| Formula | Space group | System | Functional | Remark | Result | experimental value |
|---|---|---|---|---|---|---|
| Hf2VSe6 | - | sheet, +1.2% biaxial strain in its plane | PBEsol | doubtful | E_vac − EF 5.32 eV | - |
| Sn2Mo2S3Te5 | Pm | - | LDA | doubtful: it includes the strain energy of another functional's geometry | E_form -0.31 eV per atom | - |
| RbLuSe2 | R-3m, #166 | uniaxial strain ε = -3% along [0001] | PBE | - | a-axis length 4.195 Å; c-axis length 23.22 Å; density ρ 5.890 g cm⁻³; average nearest-neighbour interatomic distance 2.983 Å; minimum first-shell coordination distance d_min of Lu 2.847 Å; longest Lu–X distance (X = first-shell neighbor) 2.847 Å | unstrained RbLuSe2 (R-3m): a = 4.129, c = 23.614 Å (153 K, diffraction) |
| BeCdNCl | P3m1 | at 5 GPa | LDA | - | calculated bandgap energy 0.53 eV | - |